Pt2SSe3 (Pm), 2D sheet, thickness 1 layer by r2SCAN+D3(BJ) => calculated minimum vertical band gap 1.830 eV
Sb2Se3 (Pnma), 2D sheet, 2 layers thick by r2SCAN+D4 => calculated minimum vertical band gap 1.109 eV; vs experiment: bulk Sb2Se3 (Pnma): smallest direct gap 1.22 eV
1T-SnSe2, 2D sheet, 2 layers thick by HSE06@PBE => calculated minimum vertical band gap 1.559 eV; vs experiment: bulk SnSe2 (P-3m1): smallest direct gap 1.62 eV (optical measurement)
low cristobalite (SiO2), (001) slab, 5.3 Å thick film by HSE06@PBE => calculated minimum vertical band gap 5.146 eV; vs experiment: bulk SiO2 (P42/mnm): optical gap 8.75 eV (single crystal, 290 K, optical absorption threshold)
Pb2SSe (11-20) surface (R-3m), 4.3 Å thick film by HSE03 => calculated minimum vertical band gap 2.313 eV; vs experiment: bulk PbS0.5Se0.5 (alloy, Fm-3m): band gap 0.33 eV (300 K)
1T-HfS2, 2D sheet, 3 layers thick by GLLB-SC => calculated minimum vertical band gap 3.091 eV
InGaAlAs3, (10-10) slab, ~7 Å thick, indexed on the ordered crystal's axes, outermost As replaced by P by LDA => calculated minimum vertical band gap 1.169 eV
HfPtS4 (P2/m) by HSE06 => calculated minimum vertical band gap 1.841 eV
BaAsBr (Cc) by HSE06 => calculated minimum vertical band gap 0.812 eV
Sc4InN5 (Immm) by rVV10 => calculated minimum vertical band gap 0.824 eV
Li4OI2 (I4/mmm) by r2SCAN+rVV10 => calculated minimum vertical band gap 5.179 eV
Tl2O (R-3m), 2D sheet, 4 layers thick by HSE06 => calculated minimum vertical band gap 1.214 eV